Simulation summary

optB86b-vdW predicts that orthorhombic HgCdSBr (Cmmm) has a unit cell dimension a of 9.485 Å, a unit cell dimension b of 16.636 Å and a unit-cell edge length c of 5.500 Å.

DFT-r2SCAN predicts that tongbaite (chrome carbide) has a unit cell dimension a of 5.545 Å, a unit cell dimension b of 2.794 Å and a unit-cell edge length c of 11.492 Å. Experimentally, it has a = 5.553 Å (on the paper's own axes).

OFR2 gives tiemannite (mercury selenide) a unit cell dimension a of 6.141 Å. Measurements on it find a = 6.07 Å (zinc blende, 300 K).

vdW-DF3-opt2 predicts that rock-salt CaO (Fm-3m) has a unit cell dimension a of 4.781 Å. When it is measured, a = 4.8 Å (cF8).

HSE06+D3 predicts that rock-salt europium telluride (Fm-3m) has a unit cell dimension a of 6.476 Å. As measured, EuTe (Fm-3m) has a = 6.6 Å (NaCl type, 298 K).

vdW-DF3-opt2 gives rock-salt europium selenide (Fm-3m) a unit cell dimension a of 6.030 Å. In the lab, it shows a = 6.191 Å.

revPBE gives orthoferrite SmFeO3 a unit cell dimension a of 5.732 Å, a unit cell dimension b of 7.789 Å and a unit-cell edge length c of 5.428 Å. As measured, SmFeO3 (Pnma) has a = 5.599 Å (301 K, synchrotron powder XRD, on the paper's own axes).

rev-vdW-DF2 predicts that KH (Fm-3m) has a unit cell dimension a of 5.628 Å. In the lab, it shows a = 5.7 Å (B1).

vdW-DF2 predicts that cubic aluminum phosphide has a unit cell dimension a of 5.568 Å. In the lab, AlP (F-43m) shows a = 5.467 Å.

DFT (LDA) predicts that cubic CsOs2O6 (Fd-3m) has a unit cell dimension a of 10.050 Å. Experiment gives it a = 10.149 Å (β-pyrochlore).

LAK predicts that rhombohedral Sb2Te3 (R-3m) has a unit cell dimension a of 4.406 Å and a unit-cell edge length c of 32.694 Å. As measured, it has a = 4.269, c = 30.479 Å (powder, 300 K, XRD Rietveld refinement).

DFT-r2SCAN predicts that CsCl-type ScRu has a unit cell dimension a of 3.193 Å. When ScRu (Pm-3m) is measured, a = 3.203 Å (experimental lattice constant quoted from earlier work).